Simulation summary

Calculations on ordered Cd0.5Zn0.5Te [R3m, No. 160] ((0001) biaxial strain, ε∥ = -3%, ε⊥ = 0) with PBEsol yield an average nearest-neighbour interatomic distance of 2.623 Å, a minimum distance from Cd to its nearest neighbors of 2.720 Å and a maximum first-shell bond length around cadmium of 2.740 Å. With PBEsol, we obtain for In2Ni2Mg3 [R-3m, No. 166] an average DOS within approximately ±0.2 eV of the Fermi level of 0.327 states/eV per atom, a Hill shear modulus of 31.70 GPa, a polycrystalline Young's modulus (Hill) of 83.51 GPa, a stiffness matrix element C11 of 142.2 GPa, a stiffness matrix element C12 of 93.37 GPa and a stiffness matrix element C13 of 31.66 GPa. With MACE-MPA-0 (machine-learned potential), we obtain for Al2HgAgO4 [P-6m2, No. 187] a bulk modulus of 113 GPa. With optB88-vdW, we obtain for Pb2SnMg3As3Sb3 [Cm, No. 8] (remark: doubtful: it includes the strain energy of another functional's geometry) an E_form of -0.18 eV atom⁻¹. Calculations on C10H4Br4N2 [Cc, No. 9] (pressure: 2 GPa) with HISS yield an electron effective mass m* of 2.36 m₀. Calculations on PbRb2Br4 [C2/m, No. 12] with PBEsol (remark: doubtful: it relaxed to a cell whose proportions differ from the given one's by over 8%) yield a mean atomic volume of 36.1 Å3/atom. As measured, In3Np (Pm-3m) has an ordered moment of 1.5 μB (for Np, 4 K, Mössbauer spectroscopy). With TASK, we obtain for In3Np [Pm-3m, No. 221] a highest spin magnetic moment among all atomic sites of 4.336 Bohr magnetons. With r2SCAN, we obtain for CdBa2As2 [Ibam, No. 72] (shear strain of +3% between the [001] and [010] directions) an E_strain of 1.415 meV atom⁻¹ and a shear stress component of 0.458 GPa. With HSE06, we obtain for VNbCaO6 [P1, No. 1] a median energy of optical transitions of 8.102 eV. With GW (G0W0@HSE06), we obtain for COS [R3m] a calculated energy band gap of 9.12 eV. Calculations on Mo3Ru2 [R-3m] with LDA (VWN) yield an average DOS within approximately ±0.2 eV of the Fermi level of 0.844 states/eV per atom. With r2SCAN, we obtain for GaNb3N [Cmcm, No. 63] (biaxially strained by +0.8% in the (001) plane) an average DOS within approximately ±0.2 eV of the Fermi level of 0.465 states/eV per atom, an E_strain of 2.144 meV atom⁻¹ and a half-trace of the in-plane stress tensor (compression negative) of 2.924 GPa. With SOGGA, we obtain for WV2Ge2 [P4/mbm, No. 127] an average DOS within approximately ±0.2 eV of the Fermi level of 0.886 states/eV per atom. With PBEsol, we obtain for MoInNaF6 [P312, No. 149] a net magnetization of 0.22 μB per atom. Calculations on beta-HfBaP2O8 with LMBJ (remark: doubtful) yield a harmonic mean of the directional hole effective masses of 2.734 m₀. With HSE06, we obtain for Al4Ru2Ni4Co [P3m1, No. 156] (shear strain of +1.5% between the [11-20] and [1-100] directions) a calculated energy band gap of 0.00 eV.